| Compound | Symmetry | System | Method | Calculated lowest direct bandgap [eV] | observed |
|---|---|---|---|---|---|
| MgZn3O4 | R-3m | (11-20) surface, 7.6 Å film | PBE | 0.277 | Mg0.25Zn0.75O (alloy, wurtzite, P63mc): band gap = 3.8 eV (film, 300 K, optical absorption) |
| (100)-oriented CaCdF4 surface | C2/m | 12.5 Å film | PBEsol+D3 | 4.418 | - |